LiCa2Si3 in Fmmm, No. 69 by r2SCAN meta-GGA -> volume 21.2 Å³/atom; vs experiment: LiCa2Si3 (Pnnm): volume 21.59 Å³/atom (diffraction)
Sc2Hf7N10 in P-1, interstitial He by r2SCAN meta-GGA -> change of the cell's net moment with one He atom added 0.00 μB